Computed values

Calculations on CoNi3Si8 (R-3m) (+0.5% biaxial strain in the (0001) plane) with GFN1-xTB (tight binding) yield a cell volume per atom of 14.6 Å³/atom.
With PET-MAD-S 1.6 (machine-learned potential), we obtain for B2 CsBr (at 1.5 GPa) (remark: without LO-TO splitting) an ω_max(Γ) of 88 cm⁻¹. When CsBr (Pm-3m) at ambient pressure is measured, the highest zone-centre phonon is 76.39 cm⁻¹ (measured phonon dispersion).
Calculations on TiTaO₄ (titanium tantalum oxide) (Pmn2₁) (+1% biaxial strain in the (100) plane) with DFT (PBE) yield a maximum distance from O to its first-shell neighbors of 2.126 Å and a strain component in the direction normal to (100) of -0.815 %.
Calculations on ordered AgAl₀.₅Ga₀.₅S₂ (I4̄) with PBE0@PBE yield a computed bandgap energy of 3.27 eV.
With DFT (PBE), we obtain for Si2CrMo2N5 (R3m) (remark: not the ground state) a net magnetic moment μ of 0.00 μ_B/atom.
Calculations on monoclinic HfO₂ with DFT (PBEsol) yield a cell volume per atom of 11.3 Å³/atom. Experiment gives it a volume of 11.53 Å³/atom (diffraction).
With DFT (PBE), we obtain for Sr3Sn2O7 (I4/mmm) an orientationally averaged effective hole mass (harmonic average) of 1.346 m0.
Calculations on VNbN₂ (vanadium niobium nitride) (P3̄m1) (on the lattice of VMoN2) with r2SCAN meta-GGA yield an electronic density of states near the Fermi level (within about 0.2 eV) of 0.405 states/eV per atom and an average band velocity magnitude at E_F of 2.935 10⁵ m/s.